crystal, symmetry, method, result, experimental value
tetragonal Ca2LaGa, I4/mmm, DFT (r2SCAN), theoretical density 3.88 g cm⁻³; ΔE vs. competing phases 252 meV/atom; cohesive energy per atom 2.83 eV per atom; D(E_F) 0.46 per eV per atom, -
RbFePdF6, P4/nmm, r2SCAN+U, largest local moment 3.95 μ_B; saturation magnetisation μ_0M_s 0.25 T, -
spinel CuCo2S4, -, hybrid DFT (HSE06), theoretical band-gap energy 0.00 eV, "band gap = 0 eV (a metal, no gap)"
orthorhombic BaZn2, Imma, DFT (r2SCAN), theoretical density 5.76 g cm⁻³; ΔE vs. competing phases 21 meV/atom; cohesive energy per atom 1.86 eV per atom; D(E_F) 0.54 per eV per atom, -
delafossite AgAlO2, R-3m, r2SCAN+rVV10, theoretical density 6.35 g cm⁻³; ΔE vs. competing phases -60 meV/atom; cohesive energy per atom 5.38 eV per atom, -
hexagonal Rh2BiTe, P-6m2, DFT (r2SCAN), magnetic moment per atom 0.00 μ_B/atom, -
Cs2AgGaF6, R-3m, hybrid DFT (HSE06), theoretical band-gap energy 4.96 eV, -
rhombohedral ordered Rb0.5Na0.5Li2Sb, R-3m, DFT (r2SCAN), ΔE_f -0.66 eV per atom, -
monoclinic LiCuSbO4, C2/c, r2SCAN+D4, average volume per atom 11.3 Å³/atom, -
triclinic Cd(OH)Cl·2H2O, P1, r2SCAN+rVV10, theoretical density 3.19 g cm⁻³; ΔE vs. competing phases 30 meV/atom; cohesive energy per atom 3.43 eV per atom, -
triclinic Cs2Al2O(AsO4)2, P-1, hybrid DFT (HSE06), magnetic moment per atom 0.00 μ_B/atom, -
hexagonal Ag3NiSeF3, P63, DFT (r2SCAN), theoretical band-gap energy 1.22 eV, -